Calculated properties

trigonal Ru2Cu (#164) by DFT-PBEsol → density 11.35 g/cm³, mean distance to the nearest neighbour 2.594 Å, lattice constant a 2.651 Å, lattice constant c 6.387 Å, mean distance from the Cu site to its 12 nearest neighbours 2.651 Å
trigonal MgZnO2 (#156), (0001) plane strained biaxially by -1.5% by DFT-PBE → calculated smallest direct gap 1.833 eV; vs expt.: MgZnO2 (alloy, P63mc): band gap 4.5 eV (film)
GeSi3 (P3m1) by HSE06@PBE → calculated band gap 0.9 eV
Co4GeSi3 (R3) by PET-OMAD-S (machine-learned potential) (remark: without LO-TO splitting) → top optical phonon 421 cm-1
indium phosphide, uniaxially strained by -2% along [111] by DFT-PBEsol → shear modulus (Hill average) 32.24 GPa, Young's modulus (Hill average) 83.87 GPa, energy relative to the unstrained cell 3.531 meV/atom, uniaxial stress, positive in tension -2.163 GPa, Poisson's ratio (Hill average) 0.301; vs expt.: InP (zincblende, F-43m): Poisson's ratio 0.369 (single crystal, 300 K, stress and transverse strain within {111} plane, from measured elastic constants, ultrasonic wave velocities); unstrained InP (F-43m): shear modulus 34.3 GPa (isotropic average of measured elastic constants), Young's modulus 86 GPa
trigonal ditantalum boride (#164) by DFT-r2SCAN → lowest optical phonon at the zone centre (negative if imaginary) 122.9 cm⁻¹
hexagonal zirconium diphosphide (#191) by DFT-r2SCAN → resistivity times mean free path, ρλ (in the basal plane) 6.067 10⁻¹⁶ Ω m², resistivity times mean free path, ρλ (along c) 10.84 10⁻¹⁶ Ω m²
tetragonal MgHgS2 (#115), (001) plane strained biaxially by +2% by DFT-HSE06 → calculated band gap 2.1 eV